Calculations on SrCaFeNbO6 [F-43m] with PET-OMat-S (machine-learned potential) yield a mean atomic volume of 12.3 Å³/atom.
Calculations on α-cristobalite SiO2 [P41212] (-0.5% uniaxial strain along [001]) with non-SCC DFTB (tight binding) yield a mean atomic volume of 13.4 Å³/atom. As measured, unstrained SiO2 (P41212) has a volume of 14.11 Å³/atom (10 K, diffraction).
Calculations on InAl4As4Sb [Imm2, No. 44] (+2.4% uniaxial strain along [100]) with MACE-MPA-0 (machine-learned potential) yield a mean atomic volume of 25.9 Å³/atom.
With GGA-PBE, we obtain for Nb2MnSi6 [C222, No. 21] (+1% biaxial strain in the (001) plane) a mean atomic volume of 14.0 Å³/atom.
Calculations on Sc3InN4 [R-3m] with GGA-PBE yield a mean atomic volume of 11.9 Å³/atom.
With PBEsol+D3(BJ)-ATM, we obtain for VPtSSe3 [P3m1, No. 156] a mean atomic volume of 18.5 Å³/atom.
With GGA-PBE, we obtain for Mn4As2P [Cmcm, No. 63] a mean atomic volume of 13.6 Å³/atom.
With SevenNet-l3i5 (machine-learned potential), we obtain for MnSe [Fm-3m] (remark: not the ground state) a mean atomic volume of 19.8 Å³/atom. Experimentally, MnSe (Fm-3m) has a volume of 20.66 Å³/atom (diffraction).
Calculations on ZrTiSe4 [P2/m] with PBE+D3(BJ) yield a mean atomic volume of 22.3 Å³/atom. Experiment gives it a volume of 23.13 Å³/atom (diffraction).
Calculations on beta-Cu2P2O7 [C2/m, No. 12] (at 12 GPa) with SevenNet-l3i5 (machine-learned potential) yield a mean atomic volume of 10.3 Å³/atom. Experimentally, Cu2P2O7 (C2/m) at ambient pressure has a volume of 10.91 Å³/atom (diffraction).
Calculations on Mg6ZnS7 [I-4m2, No. 119] with MACE-MPA-0 (machine-learned potential) yield a mean atomic volume of 22.8 Å³/atom.
Calculations on Pb2SiGe3 [P3m1, No. 156] with PET-OMat-S (machine-learned potential) yield a mean atomic volume of 29.3 Å³/atom.
With DFT-LDA, we obtain for Sr2HfTiO6 [Amm2, No. 38] (-0.75% biaxial strain in the (001) plane) a mean atomic volume of 12.5 Å³/atom.
With PW91, we obtain for Ti3VSi4 [Pmmm, No. 47] a mean atomic volume of 14.3 Å³/atom.
Calculations on A-type Gd2O3 (-3% uniaxial strain along [11-20]) with rigid-ion Morse (force field) yield a mean atomic volume of 15.1 Å³/atom. As measured, unstrained Gd2O3 (Ia-3) has a volume of 15.80 Å³/atom (293 K, diffraction).
With GGA-PBE, we obtain for Pb3ZrSn2O9 [P-3m1] a mean atomic volume of 14.3 Å³/atom.
With PBE+D3(BJ), we obtain for SnZnO2 [Pm, No. 6] (at 4 GPa) a mean atomic volume of 14.0 Å³/atom.
With PBE+D3(BJ), we obtain for AuBiTe2 [P3m1, No. 156] a mean atomic volume of 32.6 Å³/atom.
Calculations on Cd4SSe2Te [Pm, No. 6] (-2% biaxial strain in the (001) plane) with DFT-LDA yield a mean atomic volume of 27.6 Å³/atom.
Calculations on Mo [Im-3m] (at 10 GPa) with TPSS yield a mean atomic volume of 15.1 Å³/atom. In experiments on Mo (Im-3m) at ambient pressure, the volume is 15.58 Å³/atom (diffraction).
With PET-MAD-S 1.6 (machine-learned potential), we obtain for K3RbF4 [Cmmm, No. 65] a mean atomic volume of 19.7 Å³/atom.
With GGA-PBEsol, we obtain for GdAgGe [P-62m, No. 189] a mean atomic volume of 20.3 Å³/atom. When it is measured, the volume is 20.92 Å³/atom (diffraction).
Calculations on CuGaBSe4 [I-4, No. 82] with GGA-PBE yield a mean atomic volume of 21.0 Å³/atom.
With rSCAN, we obtain for WMo2Si6 [C222, No. 21] a mean atomic volume of 13.3 Å³/atom.